First-principles data

Calculations on a neutral gold antisite on the ruthenium site in Sc<sub>3</sub>Ru<sub>2</sub>Au (P4/mmm, no. 123) (calculated in a cell of 24 atoms) with r2SCAN+SOC yield a density of electronic states g(E) within roughly 0.4 eV on either side of the Fermi level of 0.416 states/eV per atom.

Calculations on Sb substituting for Ge in BaAu3Ge (C2/m) (1 in 6) with DFT-r2SCAN yield a density of electronic states g(E) within roughly 0.4 eV on either side of the Fermi level of 0.371 states/eV per atom.

With r2SCAN+SOC, we obtain for lithium on the magnesium site in MgLaNi<sub>2</sub>P<sub>2</sub> (P-3m1, no. 164) (1 out of 4) a density of electronic states g(E) within roughly 0.4 eV on either side of the Fermi level of 0.460 states/eV per atom.

With rev-vdW-DF2, we obtain for a neutral ruthenium interstitial in LaTa<sub>2</sub>Ru<sub>3</sub> (P4/mmm, no. 123) (calculated in a cell of 24 atoms) a density of electronic states g(E) within roughly 0.4 eV on either side of the Fermi level of 0.638 states/eV per atom.

Calculations on beryllium on the germanium site in Cu<sub>2</sub>GeTe<sub>3</sub> (Cm, no. 8) (1 out of 5) with DFT-PBEsol yield a density of electronic states g(E) within roughly 0.4 eV on either side of the Fermi level of 0.294 states/eV per atom.

Calculations on Ag<sub>3</sub>TeS<sub>3</sub> (P2<sub>1</sub>/m, no. 11) with optB88-vdW yield a density of electronic states g(E) within roughly 0.4 eV on either side of the Fermi level of 0.268 states/eV per atom.

With r2SCAN+SOC, we obtain for Ta<sub>2</sub>Pd<sub>9</sub>Zn (P4/mmm, no. 123) (remark: doubtful) a density of electronic states g(E) within roughly 0.4 eV on either side of the Fermi level of 0.406 states/eV per atom.

Calculations on silver on the iridium site in TaIrSi (Pnma, no. 62) (25% Ag substitution) with mBEEF yield a density of electronic states g(E) within roughly 0.4 eV on either side of the Fermi level of 0.432 states/eV per atom.

Calculations on a neutral yttrium interstitial in YIrZn (P31m, no. 157) (calculated in a cell of 27 atoms) with DFT-r2SCAN (remark: doubtful: a label or description may not fit the structure that was computed) yield a density of electronic states g(E) within roughly 0.4 eV on either side of the Fermi level of 0.507 states/eV per atom.

With DFT-r2SCAN, we obtain for a neutral aluminum-site vacancy (next to 8 Al, 3 Ti and 1 W) in TiWAl<sub>6</sub> (C2/m, no. 12) (calculated in a cell of 24 atoms) a density of electronic states g(E) within roughly 0.4 eV on either side of the Fermi level of 0.370 states/eV per atom.

With DFT (LDA), we obtain for a neutral hydrogen interstitial in ScCoZn (P31m, no. 157) (calculated in a cell of 27 atoms) a density of electronic states g(E) within roughly 0.4 eV on either side of the Fermi level of 0.738 states/eV per atom.

Calculations on Al<sub>2</sub>NP (P-4m2, no. 115) with DFT-r2SCAN (remark: doubtful: the average over energy may be far from the value at the Fermi level itself, and can even change the other way) yield a density of electronic states g(E) within roughly 0.4 eV on either side of the Fermi level of 0.117 states/eV per atom.

With SOGGA, we obtain for fcc Ag (remark: doubtful) a density of electronic states g(E) within roughly 0.4 eV on either side of the Fermi level of 0.323 states/eV per atom.

With HSEsol, we obtain for a neutral Co vacancy in Mo2Ru3Co3 (P-6m2) (24-atom cell) a density of electronic states g(E) within roughly 0.4 eV on either side of the Fermi level of 0.522 states/eV per atom.

With DFT (LDA), we obtain for tin on the gallium site in Ca<sub>2</sub>GaAl<sub>2</sub> (C2/m, no. 12) (1 out of 6) a density of electronic states g(E) within roughly 0.4 eV on either side of the Fermi level of 0.477 states/eV per atom.

Calculations on IrIn<sub>3</sub> (Pnma, no. 62) with HSEsol yield a density of electronic states g(E) within roughly 0.4 eV on either side of the Fermi level of 0.302 states/eV per atom.

With DFT-PBEsol, we obtain for Mo<sub>6</sub>SnPb (Pm-3, no. 200) a density of electronic states g(E) within roughly 0.4 eV on either side of the Fermi level of 0.594 states/eV per atom and an energy relative to the composition-weighted average of Mo<sub>3</sub>Sn and Mo<sub>3</sub>Pb in their Pm-3n forms of 1.080 meV per atom.

Calculations on a neutral carbon-site vacancy (next to 1 Mo and 3 Ti) in TiMo<sub>2</sub>SiC<sub>4</sub> (P3m1, no. 156) (calculated in a cell of 32 atoms) with DFT-HSE06 (remark: doubtful: the cell, or its vacuum, may be too small for this result) yield a density of electronic states g(E) within roughly 0.4 eV on either side of the Fermi level of 0.175 states/eV per atom.

Calculations on Ni<sub>4</sub>ZnAl<sub>3</sub> (P4/mmm, no. 123) with DFT-PBEsol yield a density of electronic states g(E) within roughly 0.4 eV on either side of the Fermi level of 0.476 states/eV per atom.

Calculations on Co substituting for Al in Ta2AlC MAX phase (P63/mmc) (1 in 8) with DFT-PBEsol yield a density of electronic states g(E) within roughly 0.4 eV on either side of the Fermi level of 0.404 states/eV per atom, a spin polarisation in the vicinity of the Fermi level of -6.17 %, a net spin magnetization integrated over the cell of 1.309 μ_B and a max. atomic spin moment m<sub>s</sub> of 1.129 μ_B.

With vdW-DF2, we obtain for indium on the iridium site in La<sub>2</sub>RuIr<sub>3</sub> (P6<sub>3</sub>/mmc, no. 194) (5.56% In substitution) a density of electronic states g(E) within roughly 0.4 eV on either side of the Fermi level of 0.717 states/eV per atom.

Calculations on C substituting for B in Ca2IrB (R3m) (1 in 13) with BEEF-vdW yield a density of electronic states g(E) within roughly 0.4 eV on either side of the Fermi level of 0.614 states/eV per atom.

Calculations on Hf<sub>6</sub>FeSe<sub>2</sub> (P31m, no. 157) with DFT-r2SCAN yield a density of electronic states g(E) within roughly 0.4 eV on either side of the Fermi level of 0.610 states/eV per atom.

With rMS-RPBEl, we obtain for InCrO2 (R-3m) a density of electronic states g(E) within roughly 0.4 eV on either side of the Fermi level of 0.197 states/eV per atom, a spin polarisation in the vicinity of the Fermi level of 65.37 % and a max. atomic spin moment m<sub>s</sub> of 2.864 μ_B.

With DFT-HSE06, we obtain for titanium on the tantalum site in TaNbCAs (P6<sub>3</sub>mc, no. 186) (1 out of 8) a density of electronic states g(E) within roughly 0.4 eV on either side of the Fermi level of 0.263 states/eV per atom.

With DFT-r2SCAN, we obtain for Sn substituting for Mg (next to 1 Mg, 3 Ru and 12 Zn) in Mg3RuZn8 (P3m1) (1 in 9) a density of electronic states g(E) within roughly 0.4 eV on either side of the Fermi level of 0.246 states/eV per atom.

With vdW-DF3-opt2, we obtain for sulfur on the tellurium site (8-fold site) in Y<sub>7</sub>Co<sub>2</sub>Te<sub>2</sub> (Imm2, no. 44) (1 out of 6) a density of electronic states g(E) within roughly 0.4 eV on either side of the Fermi level of 0.920 states/eV per atom.

Experimentally, Co2B (I4/mcm) has an ordered moment of 0.76 μB (tetragonal I4/mcm, for Co, magnetization). With DFT (LDA), we obtain for Co<sub>2</sub>B (I4/mcm, no. 140) a density of electronic states g(E) within roughly 0.4 eV on either side of the Fermi level of 1.019 states/eV per atom, a spin polarisation in the vicinity of the Fermi level of -54.80 % and a max. atomic spin moment m<sub>s</sub> of 1.111 μ_B.

Calculations on MgCu<sub>2</sub> (P6<sub>3</sub>/mmc, no. 194) with DFT-r2SCAN yield a density of electronic states g(E) within roughly 0.4 eV on either side of the Fermi level of 0.361 states/eV per atom.

Calculations on Zr4GaC (P4/mcc) with LAK yield a density of electronic states g(E) within roughly 0.4 eV on either side of the Fermi level of 0.815 states/eV per atom.

With HSEsol, we obtain for carbon on the sulfur site (site 3 of 3) in Ta<sub>2</sub>PdS<sub>6</sub> (C2/m, no. 12) (1 out of 18) a density of electronic states g(E) within roughly 0.4 eV on either side of the Fermi level of 0.174 states/eV per atom.

With HISS, we obtain for a neutral Mo-on-Al antisite (next to 6 Al, 2 Cu, 2 Mo and 2 W) in WMo3Cu2Al10 (Cmmm) (32-atom cell) a density of electronic states g(E) within roughly 0.4 eV on either side of the Fermi level of 0.184 states/eV per atom.